| crystal | symmetry | system | functional | remark | result | experiment |
|---|---|---|---|---|---|---|
| tungsten titanium molybdenum carbide (WTi2Mo2C5) | R3m, #160 | -2.4% biaxial strain parallel to (0001) | GGA-PBEsol | - | density of states within about 0.2 eV of the Fermi level 0.435 states/eV per atom; energy relative to the unstrained cell 20.88 meV/atom; mean in-plane stress, positive in tension -14.12 GPa | - |
| platinum nickel germanide (Pt5NiGe3) | Amm2, #38 | under 12 GPa | r²SCAN | - | density of states within about 0.2 eV of the Fermi level 0.241 states/eV per atom | - |
| MgCu2SiSSe3 | Cm, #8 | Cm chemical order, 50% hetero-pairs | evGW0@r2SCAN | - | calculated band gap 1.71 eV | - |
| calcium lanthanum cobalt germanide (CaLaCo4Ge4) | P4/mmm, #123 | - | PET-OMat-S (machine-learned potential) | - | formation energy -0.53 eV per atom | - |
| barium copper phosphide (BaCu2P2) | P4/nmm, #129 | - | PET-OMat-S (machine-learned potential) | - | bulk modulus 74 GPa | - |
| BaAg2SiTe3Se | Cmm2, #35 | - | TASK | - | hole mass (harmonic mean over directions) 0.433 m_e | - |
| intermetallic RuPt6Ni | P4/mmm, #123 | with the lattice vectors of RuIr6Ni | AM05 | doubtful | largest spin moment on one atom 0.330 μB | - |
| Cu2HgPbS2Te2 | Fmm2, #42 | - | GGA-PBEsol | - | density of states within about 0.2 eV of the Fermi level 0.388 states/eV per atom | - |
| chalcopyrite silver gallium telluride | - | +1% strain applied along the [110] axis | GGA-PBEsol | - | volume 29.9 Å³ per atom | unstrained AgGaTe2 (I-42d): volume = 29.51 Å³/atom (diffraction) |
| silica | I41/amd, #141 | +0.5% strain applied along the [100] axis | DD-RSH-CAM | - | calculated smallest direct gap 11.82 eV | unstrained SiO2 (P42/mnm): optical gap = 8.75 eV (single crystal, 290 K, optical absorption threshold) |
| niobium monoselenide | P63/mmc, #194 | - | WC | - | calculated band gap 0.00 eV | - |
| Nb3HfSi2Sn2 | P-6m2, #187 | - | r²SCAN | - | volume 19.7 Å³ per atom | - |
| CaZn7O8 | P3m1 | - | GGA-PBEsol | - | formation energy -1.65 eV per atom | - |
| C4MnNS5 | C2/c, #15 | under 1 GPa | r2SCAN+rVV10 | - | volume 20.3 Å³ per atom | - |
| intermetallic CrPdAu6 | C2/m, #12 | - | SevenNet-l3i5 (machine-learned potential) | - | lowest optical phonon at the zone centre (negative if imaginary) 40.73 cm⁻¹ | - |
| ordered Sn0.5Ge0.5O2 | Cmmm, #65 | -2.4% biaxial strain parallel to (100) | GW (G0W0@HSE06) | - | calculated band gap 4.29 eV | - |
| cubic germanium telluride | Fm-3m, #225 | - | MACE-MPA-0 (machine-learned potential) | - | formation energy -0.10 eV per atom | GeTe (R3m): formation enthalpy = -49.6 kJ/mol (at 298 K) |
| HfZrTiRuN4 | P2/m, #10 | +1.5% biaxial strain parallel to (001) | PET-OMAD-S (machine-learned potential) | - | energy relative to the unstrained cell 5.816 meV/atom; mean in-plane stress, positive in tension 5.810 GPa | - |
| Sc2Ta2BC2 | P1, #1 | - | r2SCAN+SOC | - | calculated band gap 0.00 eV | - |
| Pd6BBi2 | Fm-3m, #225 | - | GGA-PBEsol | - | bulk modulus 146 GPa | - |
| copper titanium antimonide (CuTi2Sb3) | P-4m2, #115 | - | r²SCAN | - | density 7.348 g/cm³; mean distance to the nearest neighbour 2.781 Å; lattice constant a 3.790 Å; lattice constant c 8.252 Å; mean distance from the Ti site to its 9 nearest neighbours 2.872 Å | a = 3.924, c = 8.645 Å (diffraction) |
| magnesium cadmium mercury telluride (Mg2CdHgTe4) | I-4, #82 | -3% biaxial strain parallel to (001) | GLLB-SC | - | calculated smallest direct gap 2.149 eV | - |
| cesium ruthenium iodide (Cs2RuI6) | Fm-3m, #225 | with the lattice vectors of Rb2RuI6 | LDA | - | largest spin moment on one atom 1.286 μB | - |
| AgInSeTe | R3m | +2.4% biaxial strain in the (0001) plane, other dimensions held | HSE | - | density of states within about 0.2 eV of the Fermi level 0.177 states/eV per atom | - |
| MnFe3PtNi3 | P-4m2 | - | r²SCAN | - | net magnetic moment 0.05 μB per atom | - |
| intermetallic Hf2MnCo3 | R-3m, #166 | -1.5% biaxial strain parallel to (0001) | WC | - | density of states within about 0.2 eV of the Fermi level 1.140 states/eV per atom; spin polarisation near the Fermi level 5.47 %; largest spin moment on one atom 1.643 μB | - |
| intermetallic MgTiAu4 | Cmmm, #65 | - | HSE | without LO-TO splitting | highest zone-center phonon frequency 263 cm⁻¹ | - |
| intermetallic Sc2Cu2Ga | P4/mbm, #127 | - | r²SCAN | - | formation energy -0.41 eV per atom | - |
| intermetallic Mn2FePb3 | Cmmm, #65 | with the lattice vectors of Mn2FeSn3 | r²SCAN | doubtful: the run may have ended in a false, metastable or unconverged electronic or spin state | orbital moment of the most magnetic element 0.048 μB | - |
| ordered GeS0.75Te0.25 | Amm2, #38 | - | MVS | doubtful: the gap is so narrow that the bands may be inverted | mean electron effective mass 0.20 electron masses | - |
| intermetallic MgRh6Ni | C2/m, #12 | - | LDA | doubtful: it includes the strain energy of another functional's geometry | formation energy -0.07 eV per atom | - |
| silver samarium oxide (AgSmO2) | R-3m, #166 | - | MACE-MPA-0 (machine-learned potential) | - | formation energy -2.17 eV per atom | - |